Q: What does DFT-PBE give for SnAl6ZnN8 (Pm, no. 6) (-1.5% [010] uniaxial strain)?
A: The lattice constant a is 5.180 Å, the lattice constant b is 6.278 Å, the lattice constant c is 5.566 Å, the density is 4.202 g/cm³, the mean distance to the nearest neighbour is 1.908 Å and the shortest distance from Al to its first shell of neighbours is 1.863 Å.

Task: estimate the DFT-PBE result for AlB2-type VB2 (remark: without LO-TO splitting).
Answer: highest zone-center phonon frequency 922 cm-1

Q: What does PBE+D3(BJ) give for Sb2S3 (C2/m) (+3% biaxial strain in the (001) plane, other dimensions held)?
A: The theoretical band gap is 0.70 eV.
Experimentally, unstrained Sb2S3 (orthorhombic stibnite, Pnma) has a band gap of 1.7 eV (single crystal, optical absorption).

Q: What does MACE-MPA-0 (machine-learned potential) give for LaLiP2O7 (I-4m2, no. 119)?
A: The formation energy is -2.32 eV/atom.

Q: What does DFT (r2SCAN) give for rock-salt CuO (at 16 gigapascals)?
A: The volume is 8.6 Å³/atom.
Experimentally, CuO (C2/c) at ambient pressure has a volume of 9.85 Å³/atom (diffraction).

Q: What does DFT (r2SCAN) give for CaCu2O2 (I41/amd) (-0.8% uniaxial strain along [110])?
A: The volume is 13.1 Å³/atom.

Task: estimate the DFT-PBE result for Be (P63/mmc, no. 194) (biaxially strained by +1.6% in the (0001) plane, cell otherwise fixed).
Answer: density of states within about 0.2 eV of the Fermi level 0.060 states/eV per atom, energy relative to the unstrained cell 4.744 meV/atom and mean in-plane stress, positive in tension 5.839 GPa

Task: estimate the PET-OMat-S (machine-learned potential) result for La2MgGe2 (P4/mbm, no. 127) (-3% [110] uniaxial strain).
Answer: volume 25.7 Å³/atom

Q: What does MACE-MPA-0 (machine-learned potential) give for Al3InPd2 (Fmm2, no. 42)?
A: The bulk modulus is 97 GPa.

Q: What does optB88-vdW give for Co3Pd3Si2Ge (Pm, no. 6) ([001]–[010] shear strain: +4.5%)?
A: The density of states within about 0.2 eV of the Fermi level is 0.800 states/eV per atom, the spin polarisation near the Fermi level is -42.21 % and the largest spin moment on one atom is 0.965 μB.

Task: estimate the DFT-PBEsol result for TaVN2 (Pmm2).
Answer: volume 9.6 Å³/atom

Task: estimate the HSE06@PBE result for K2TaAsO6 (Fm-3m).
Answer: theoretical band gap 3.44 eV

Q: What does DFT-PBEsol give for SrBaNBr (R3m, no. 160) (-1.2% [0001] uniaxial strain)?
A: The lattice constant a is 4.001 Å, the lattice constant c is 22.54 Å, the density is 5.083 g/cm³, the mean distance to the nearest neighbour is 2.810 Å, the shortest distance from Br to its first shell of neighbours is 3.177 Å and the longest distance from Br to its first shell of neighbours is 3.436 Å.

Task: estimate the GW (G0W0@PBE) result for cubic AlLaO3 (Pm-3m, no. 221) (under biaxial strain of -1% in the (111) plane).
Answer: theoretical band gap 4.81 eV
In the lab, unstrained AlLaO3 (perovskite, R-3c) shows a band gap of 5.6 eV.

Q: What does DFT-PBEsol give for As3Ga2AlN6 (Cm, no. 8)?
A: The density is 4.925 g/cm³, the mean distance to the nearest neighbour is 1.884 Å, the lattice constant a is 12.45 Å, the lattice constant b is 3.106 Å, the lattice constant c is 8.302 Å and the β of the conventional cell is 93.36 °.

Task: estimate the DFT-PBE result for Ir2PdPtSi4 (Pm, no. 6).
Answer: mean distance from the Ir site to its 10 nearest neighbours 2.644 Å